Calculated properties

Bi1 Sb1 Te3, ultrathin sheet
functional: PBE0@PBE
calculated direct gap E_g,dir: 2.005 eV

Bi1 Li6 P1 [P-6m2, #187], +1.5% biaxial strain in the (0001) plane
functional: PBE+D3(BJ)
remark: doubtful: the gap is so narrow that the bands may be crossed or inverted
calculated direct gap E_g,dir: 1.320 eV

TlAg3Se2 [C2/m]
functional: HSE06@PBE
calculated direct gap E_g,dir: 1.169 eV

rock-salt zinc(II) oxide
functional: GW (G₀W₀@PBE)
calculated direct gap E_g,dir: 3.369 eV
measured: ZnO (P63mc): band gap = 3.2 eV (bulk)

tetragonal lanthanum oxyfluoride
functional: GW (G₀W₀@PBE)
remark: doubtful
calculated direct gap E_g,dir: 7.467 eV

Mg1 O2 Zn1 [R-3m, #166], +3% uniaxial strain along [0001]
functional: GGA-PBE
calculated direct gap E_g,dir: 2.502 eV
measured: Mg1 O2 Zn1 (alloy, P63mc): band gap = 4.5 eV (film)

huntite-type LaSc3B4O12, -3% uniaxial strain along [1-100], other dimensions held
functional: WC
calculated direct gap E_g,dir: 4.482 eV

4H-zinc sulphide, -4.5% biaxial strain in the (0001) plane
functional: WC
calculated direct gap E_g,dir: 1.828 eV
measured: unstrained ZnS (4H, P63mc): band gap = 3.85 eV

Al3 N4 Sc1 [P3m1, #156], at 8 GPa
functional: HSE06
calculated direct gap E_g,dir: 4.359 eV

YNbO4 (yttrium niobate) [P2/c, #13], -1.5% biaxial strain in the (010) plane
functional: HSE06@PBE
calculated direct gap E_g,dir: 5.743 eV
measured: unstrained YNbO4 (C2/c): band gap = 4.1 eV

YScTa2O8 [P2], -1.6% biaxial strain in the (001) plane
functional: GGA-PBEsol
calculated direct gap E_g,dir: 4.205 eV

3C-silicon carbide [F-43m, #216], +3% biaxial strain in the (110) plane
functional: PBEsol0
calculated direct gap E_g,dir: 5.961 eV
measured: unstrained SiC (3C, F-43m): smallest direct gap = 6.0 eV (298 K)

α-lanthanum sesquisulfide, +1.5% biaxial strain in the (001) plane
functional: HSE03
calculated direct gap E_g,dir: 1.428 eV
measured: unstrained La2S3 (γ, Th3P4-defect structure, I-43d): optical gap = 2.8 eV

GaAs (gallium(III) arsenide), -1.5% biaxial strain in the (001) plane
functional: HSE06
calculated direct gap E_g,dir: 1.121 eV
measured: unstrained GaAs (sphalerite, F-43m): band gap = 1.43 eV (at Γ)

ZnSiN2 (zinc silicon nitride) [P3m1, #156]
functional: B3LYP
calculated direct gap E_g,dir: 2.344 eV

Ga3AlN4 [P-43m], -1% uniaxial strain along [111]
functional: LDA
calculated direct gap E_g,dir: 2.483 eV
measured: Ga3AlN4 (alloy, P63mc): band gap = 3.95 eV (film, 106 nm, 300 K, spectroscopic ellipsometry)

O1 Pb6 Te5 [C2/m, #12], -2.4% biaxial strain in the (001) plane
functional: GGA-PBE
calculated direct gap E_g,dir: 0.632 eV

Mo1 Se1 Te1 [P-3m1, #164], +3% biaxial strain in the (0001) plane
functional: GW (G₀W₀@PBE)
remark: doubtful
calculated direct gap E_g,dir: 1.363 eV

Al1 B1 P2 [R3m, #160]
functional: LDA
calculated direct gap E_g,dir: 1.569 eV

Na2TaNbO6 [R3]
functional: GGA-PBEsol
calculated direct gap E_g,dir: 2.603 eV

h-MgO [P63/mmc], at 16 GPa
functional: GW (G₀W₀@PBE)
calculated direct gap E_g,dir: 6.435 eV
measured: MgO (Fm-3m) at ambient pressure: band gap = 7.6 eV

LiBSe2 [P3m1], +1.5% biaxial strain in the (0001) plane
functional: r²SCAN0
calculated direct gap E_g,dir: 1.557 eV

chalcopyrite CuAlSe2 [I-42d]
functional: PBE+D3
calculated direct gap E_g,dir: 0.976 eV
measured: band gap = 2.6 eV

LiGaO2 (lithium gallium oxide) [P4/mmm, #123], +1.6% uniaxial strain along [001], other dimensions held
functional: HSE06@PBE
calculated direct gap E_g,dir: 2.951 eV
measured: unstrained LiGaO2 (Pna21): band gap = 5.2 eV